δ-WN (P-6m2, hexagonal) / WC / density of states within about 0.4 eV of the Fermi level 0.518 states/eV per atom
Mg4IrCu (I422, tetragonal) / LDA+SOC / density of states within about 0.4 eV of the Fermi level 0.297 states/eV per atom
Ca2Co4B4ON (Cmmm, orthorhombic), [100] axis strained uniaxially by -2.4% / TASK / density of states within about 0.4 eV of the Fermi level 0.447 states/eV per atom
Pd2AuCu2 (C2/m, monoclinic) / r2SCAN meta-GGA / density of states within about 0.4 eV of the Fermi level 0.382 states/eV per atom
SrCaCoAl (Cm) / HSE06 hybrid DFT / density of states within about 0.4 eV of the Fermi level 0.640 states/eV per atom
Hf2Al (Amm2) / DFT (PBEsol) / density of states within about 0.4 eV of the Fermi level 0.708 states/eV per atom / highest zone-centre vibration of the computed cell 328.4 cm⁻¹
Sr2NiAgSi6 (Amm2, orthorhombic) / HSE06 hybrid DFT / density of states within about 0.4 eV of the Fermi level 0.257 states/eV per atom / shear modulus (Hill average) 47.07 GPa / Young's modulus (Hill average) 118.8 GPa / highest zone-centre vibration of the computed cell 372.7 cm⁻¹ / energy of mixing from SrAgSi3 and SrNiSi3 in the I4mm structure -7.471 meV/atom / Poisson's ratio (Hill average) 0.262
VMo3Cu4Al4 (I4mm, tetragonal) / r2SCAN+SOC / density of states within about 0.4 eV of the Fermi level 0.442 states/eV per atom
ScNiRh2B2 (Cccm) / r2SCAN-L / density of states within about 0.4 eV of the Fermi level 0.423 states/eV per atom
SrCaY2Au4Zn4 (C2/m), -1.2% biaxial strain in the (001) plane / r2SCAN meta-GGA (remark: doubtful: the average over energy may be far from the value at the Fermi level itself, and can even change the other way) / density of states within about 0.4 eV of the Fermi level 0.578 states/eV per atom
Al6AsPS4 (C2/m, monoclinic) / r2SCAN meta-GGA / density of states within about 0.4 eV of the Fermi level 0.263 states/eV per atom
TaNb2Cu6In3 (Cmmm, orthorhombic) / optB88-vdW / density of states within about 0.4 eV of the Fermi level 0.490 states/eV per atom
PtPdNi4 (F-43m, cubic) / PBEsol+SOC / density of states within about 0.4 eV of the Fermi level 1.730 states/eV per atom / largest spin moment on one atom 0.639 μB / largest orbital moment on one atom, in size 0.146 μB
In2Ga4AsP3Bi2 (C2, monoclinic) / r2SCAN meta-GGA / density of states within about 0.4 eV of the Fermi level 0.075 states/eV per atom / highest zone-centre vibration of the computed cell 326.0 cm⁻¹
Y3Zn2CdIn6 (C2/m, monoclinic), +2% axial strain along [010] at fixed cross-section / r2SCAN+D3(BJ)-ATM / density of states within about 0.4 eV of the Fermi level 0.337 states/eV per atom / energy relative to the unstrained cell 3.424 meV/atom / uniaxial stress, positive in tension 2.378 GPa
MnIn (Pm-3m) / r2SCAN meta-GGA (remark: not the ground state) / density of states within about 0.4 eV of the Fermi level 0.584 states/eV per atom / highest zone-centre vibration of the computed cell 163.4 cm⁻¹ / largest spin moment on one atom 4.150 μB
Y3ScAs3S (Amm2) / HSE06 hybrid DFT / density of states within about 0.4 eV of the Fermi level 0.206 states/eV per atom / highest zone-centre vibration of the computed cell 273.4 cm⁻¹ / energy of mixing from Sc4As3S and Y4As3S in the Cmmm structure 24.38 meV/atom
CuPtCd4 (P4/mmm, tetragonal) / DFT-LDA / density of states within about 0.4 eV of the Fermi level 0.380 states/eV per atom
PtMn (P4/mmm, tetragonal), (110) in-plane biaxial strain of +2.25% / DFT (PBEsol) / density of states within about 0.4 eV of the Fermi level 0.625 states/eV per atom / highest zone-centre vibration of the computed cell 220.3 cm⁻¹ / largest spin moment on one atom 3.551 μB / energy relative to the unstrained cell 12.35 meV/atom / mean in-plane stress, positive in tension 6.109 GPa; vs measured: unstrained PtMn (P4/mmm): ordered moment = 4.3 μB (powder, for Mn, 295 K, neutron diffraction)
Pd2In (P-1, triclinic) / HSEsol / density of states within about 0.4 eV of the Fermi level 0.242 states/eV per atom
Ga2Al5P4Bi3 (R3m, rhombohedral) / HSE06 hybrid DFT / density of states within about 0.4 eV of the Fermi level 0.041 states/eV per atom
Pt2B (Pnnm, orthorhombic) / HSE06 hybrid DFT / density of states within about 0.4 eV of the Fermi level 0.195 states/eV per atom / shear modulus (Hill average) 65.78 GPa / Young's modulus (Hill average) 181.1 GPa / highest zone-centre vibration of the computed cell 601.0 cm⁻¹ / Poisson's ratio (Hill average) 0.376 / longitudinal speed of sound in a polycrystal 4.400 km/s
La2SnPbO2 (P4mm, tetragonal) / r2SCAN+rVV10 (remark: doubtful) / density of states within about 0.4 eV of the Fermi level 0.284 states/eV per atom
W2CuRuIr2Rh2 (C222) / HSE06 hybrid DFT / density of states within about 0.4 eV of the Fermi level 0.400 states/eV per atom / highest zone-centre vibration of the computed cell 239.9 cm⁻¹ / energy of mixing from WCuIrRh and WRuIrRh in the I-4m2 structure 23.91 meV/atom